DFT results

Crystal & Space group & System & Functional & Remark & Result & experimental value \\
\hline
monoclinic NbV$_2$TiO$_8$ & C2/m, no. 12 & +1.6% isotropic strain within the (010) plane & DFT (PBE) & - & DOS within ~0.4 eV of E$_F$ 0.465 states/eV per atom; spin polarization near the Fermi level 90.02 %; largest local spin magnetic moment μ$_{spin}$ 1.353 Bohr magnetons; energy relative to the unstrained structure 5.449 meV per atom; average of the two in-plane principal stresses (tension taken as positive) 5.337 GPa & - \\
germanium(II) selenide & - & sheet, uniaxial strain of +1.2% parallel to the shortest primitive vector & DFT (PBEsol) & - & lattice parameter a 3.991 angstrom; lattice parameter b 4.012 angstrom; mean NN distance 2.500 angstrom; thickness d from the bottommost to the topmost atom 2.651 angstrom; minimum distance from Ge to its nearest neighbors 2.500 angstrom; maximum distance from Ge to its first-shell neighbors 2.689 angstrom & - \\
cubic dicopper oxide & Pn$\bar{3}$m, no. 224 & - & PET-OMat-S (machine-learned potential) & - & mean atomic volume 13 Å³ per atom & volume 12.96 Å³/atom (diffraction) \\
FePTe$_3$ & - & sheet, uniaxial strain of +1% in the sheet plane, transverse to the shortest primitive vector & DFT (PBEsol) & - & ionization energy 4.7 eV & - \\
CsCl-type PdMg & - & - & revPBE & doubtful & average v$_F$ 6.392 10⁵ m/s & - \\
tetragonal Al$_2$GaYN$_4$ & P$\bar{4}$2m, no. 111 & in the unit cell of ScGaAl$_2$N$_4$ & DFT (PBEsol) & - & polycrystalline shear modulus in the Voigt-Reuss-Hill approximation 50.03 GPa; E$_{VRH}$ 139.2 GPa; elastic stiffness c11 257.4 GPa; elastic stiffness c12 186.1 GPa; elastic stiffness c13 192.5 GPa & - \\
Li2NbSe2 & Fmm2 & - & rev-vdW-DF2 & - & E$_{form}$ -0.6 eV/atom & - \\
trigonal VTaN$_2$ & P3m1, no. 156 & - & PET-MAD-S 1.6 (machine-learned potential) & - & polycrystalline shear modulus in the Voigt-Reuss-Hill approximation 47.84 GPa; E$_{VRH}$ 134.7 GPa; elastic stiffness c11 300.5 GPa; elastic stiffness c12 192.6 GPa; elastic stiffness c13 207.7 GPa; elastic stiffness c33 400.8 GPa & - \\
Bi2O2Se & I4/mmm & +4.5% uniaxial strain along [001] & PBE+D3(BJ) & without LO-TO splitting & highest optical phonon frequency at Γ 443 cm-1 & - \\
monoclinic GaIn$_3$P$_2$As$_2$ & Cm, no. 8 & +3% isotropic strain within the (001) plane & DFT (PBEsol) & - & mean atomic volume 26 Å³ per atom & - \\
orthorhombic La$_3$Ge$_2$N$_3$O$_4$ & Immm, no. 71 & - & PET-OMAD-S (machine-learned potential) & - & lowest optical phonon frequency at Γ (imaginary shown as negative) 61.09 cm-1 & - \\
MnFe2 & P-3m1 & -1% biaxial strain in the (0001) plane & DFT (PBEsol) & - & lattice parameter a 3.887 angstrom; c-axis lattice parameter 4.835 angstrom; ρ$_{calc}$ 8.749 g cm⁻³; mean NN distance 2.380 angstrom; minimum distance from Mn to its nearest neighbors 2.377 angstrom; maximum distance from Mn to its first-shell neighbors 2.434 angstrom & - \\
cubic vanadium metal & Im$\bar{3}$m, no. 229 & - & LAK & - & DOS within ~0.2 eV of E$_F$ 1.635 states/eV per atom; average v$_F$ 4.090 10⁵ m/s; isotropically averaged Drude plasma energy 7.883 eV; direction-averaged ρλ 3.710 10⁻¹⁶ Ω m² & plasma energy 4.9 eV (295 K, Drude fit) \\
cubic strontium dioxide & Fm$\bar{3}$m, no. 225 & P = 4 GPa & r2SCAN meta-GGA & - & mean atomic volume 16 Å³ per atom & SrO2 (I4/mmm) at ambient pressure: volume 13.76 Å³/atom (diffraction) \\
orthorhombic NiAg$_2$GeO$_4$ & Pmm2, no. 25 & (001) in-plane biaxial strain of +2%, no out-of-plane cell relaxation & DFT (PBEsol) & - & mean NN distance 2.041 angstrom; minimum distance from O to its nearest neighbors 1.865 angstrom; maximum distance from O to its first-shell neighbors 2.008 angstrom & - \\
monoclinic NbTaScLaO$_8$ & P2, no. 3 & - & MACE-MPA-0 (machine-learned potential) & - & lowest optical phonon frequency at Γ (imaginary shown as negative) 70.65 cm-1 & - \\
EuZn2Sb2 & P-3m1 & at 6 GPa & LDA+U & - & magnetic moment 1.4 μ_B/atom & EuZn2Sb2 (trigonal CaAl2Si2-type, P-3m1) at ambient pressure: saturation moment per atom 1.44 μB (single crystal, in a saturating field, 2 K, SQUID magnetometry) \\
monoclinic MnPTe$_3$ & C2/m, no. 12 & - & DFT (PBE) & - & magnetic moment 0.0 μ_B/atom & - \\
trigonal HfTi$_2$CN$_2$ & P3m1, no. 156 & -1.5% isotropic strain within the (11$\bar{2}$0) plane & DFT (PBE) & - & mean atomic volume 10 Å³ per atom & - \\
AsTe & Fm-3m & -1% biaxial strain in the (001) plane & revTPSS & - & mean atomic volume 25 Å³ per atom & - \\
cubic Fe$_2$ZnSe$_4$ & Fd$\bar{3}$m, no. 227 & in the ferromagnetic phase & DFT (PBEsol) & doubtful: it includes the strain energy of another functional's geometry & E$_{form}$ -0.3 eV/atom & - \\
rhombohedral InHgPt & R3m, no. 160 & - & r2SCAN meta-GGA & - & DOS within ~0.4 eV of E$_F$ 0.390 states/eV per atom; total energy with respect to the P3m1 configuration with 67% unlike-atom pairs -7.715 meV per atom & - \\
tetragonal VHfSe$_4$ & P4/mmm, no. 123 & - & DFT (PBE) & - & magnetic moment 0.3 μ_B/atom & - \\
monoclinic niobia & P2/m, no. 10 & - & SevenNet-l3i5 (machine-learned potential) & - & structural energy difference relative to the I4/mmm form -83.78 meV per atom & - \\